Computed values

monoclinic Zn5BeS4Te2 [#8]
functional: PET-MAD-S 1.6 (machine-learned potential)
E_form: -0.81 eV/atom

orthorhombic AuHgPd4Zr2 [#65]
functional: r2SCAN
E_form: -0.67 eV/atom

orthorhombic Al5P2As2Sb [#44]
functional: AM05
remark: doubtful: it includes the strain energy of another functional's geometry
E_form: -0.36 eV/atom

tetragonal AuCu2AsSe4 [#121]
functional: MACE-MPA-0 (machine-learned potential)
E_form: -0.09 eV/atom

trigonal YCa2S3 [#164]
functional: AM05
E_form: -2.20 eV/atom

orthorhombic ZnPb3Se4 [#38]
functional: optB86b-vdW
remark: doubtful: it includes the strain energy of another functional's geometry
E_form: -0.49 eV/atom

tetragonal Li2Cs2OIBr [#107]
functional: MACE-MPA-0 (machine-learned potential)
E_form: -1.42 eV/atom

tetragonal GaPt2Zr2Sb [#122]
functional: PET-OMAD-S (machine-learned potential)
E_form: -1.01 eV/atom

trigonal Au2MgSrSi2 [#164]
functional: HSE06
E_form: -0.47 eV/atom

monoclinic YLaTe2F2 [#10]
functional: SCAN
remark: doubtful: it includes the strain energy of another functional's geometry
E_form: -2.85 eV/atom

tetragonal RhScMg [#107]
functional: PBEsol
E_form: -0.57 eV/atom

tetragonal Rb2Ca2SbBi [#99]
functional: PBEsol+D3(BJ)
E_form: -0.78 eV/atom

ZrCu3S4 [I-42m]
functional: PET-MAD-S 1.6 (machine-learned potential)
E_form: -0.82 eV/atom

trigonal MoTa4VC6 [#164]
functional: LDA
remark: doubtful: it includes the strain energy of another functional's geometry
E_form: -0.50 eV/atom

trigonal ZnCu2Mg3Si2 [#156]
functional: rVV10
E_form: 0.02 eV/atom

orthorhombic Ag2GeSe2Te [#36]
functional: r2SCAN+SOC
remark: doubtful: it includes the strain energy of another functional's geometry
E_form: -0.18 eV/atom

tetragonal BaLiSeH [#129]
functional: PBEsol
E_form: -1.11 eV/atom

tetragonal CoRh5 [#123]
functional: PET-OMat-S (machine-learned potential)
E_form: 0.03 eV/atom

orthorhombic VWC2 [#25]
functional: LDA
E_form: -0.15 eV/atom

tetragonal InCuAg [#107]
functional: WC
E_form: 0.05 eV/atom

monoclinic V2Se5 [#11]
functional: LDA
remark: doubtful: it includes the strain energy of another functional's geometry
E_form: -0.35 eV/atom

monoclinic Al2CuAg3 [#6]
functional: HSE06
remark: doubtful: it includes the strain energy of another functional's geometry
E_form: -0.06 eV/atom

cubic RhPSe [#198]
functional: LDA
E_form: -0.74 eV/atom

hexagonal BaGe2Sn3 [#191]
functional: optB88-vdW
E_form: -0.19 eV/atom

cubic WVNb2 [#225]
functional: PET-OMat-S (machine-learned potential)
E_form: 0.02 eV/atom

monoclinic BeMgCd4S2Se4 [#8]
functional: HSE06
E_form: -0.88 eV/atom

orthorhombic ordered Ta1.5Nb0.5Ru [#38]
functional: r2SCAN
E_form: -0.31 eV/atom

orthorhombic ordered Nb2Te0.5Se0.5 [#74]
functional: LDA
E_form: -0.43 eV/atom

tetragonal InCu2Mg3 [#123]
functional: LDA
E_form: -0.09 eV/atom

orthorhombic Hf2ZnCaO6 [#44]
functional: MS0
E_form: -3.12 eV/atom

SrP4 [P21/c]
functional: HSE06
E_form: -0.54 eV/atom

tetragonal PtFe [#129]
functional: TM
E_form: -0.11 eV/atom
experiment: PtFe (P4/mmm): formation enthalpy = -45.9 kJ/mol (give or take 0.02)